Simulation summary

| formula | space group | system | lab value | theory | calculated band gap [eV] |
|---|---|---|---|---|---|
| niobium arsenide (NbAs) | #109 | -2.25% strain applied along the [110] axis | unstrained NbAs (I41md): band gap = 0 eV (metallic, no gap) | HSE | 0.00 |
| Ta-Nb-W-Co compound Ta3NbW2Co2 | #25 | - | - | HSE | 0.00 |
| ZnInAsSe | #160 | (0001) in-plane biaxial strain of +1.5% | - | HSE | 1.03 |
| titanium cobalt sulfide (Ti3CoS6) | #148 | - | Co0.3333TiS2 (alloy): band gap = 0 eV (a metal, no gap) | GGA-PBEsol | 0.00 |
| BaMgYTaO6 | #216 | - | - | LDA | 3.04 |
| In2Al3AsSb4 | Cm | - | - | HSE | 1.21 |
| V2Se3SH2 | #160 | - | - | DD-RSH-CAM | 1.55 |
| BiSF | #129 | same cell size and shape as YSF | - | HSE | 2.14 |
| Ga7As6Sb | #160 | - | - | HSE | 0.46 |
| SrV2MoO8 | C2/m | -1.5% biaxial strain in the (010) plane | - | GGA-PBEsol | 0.00 |
| Hf-Ru-Cu compound HfRu2Cu | #123 | under 8 GPa | - | GGA-PBEsol | 0.00 |
| Co-In-Ni compound Co4InNi | #187 | - | - | HSE | 0.00 |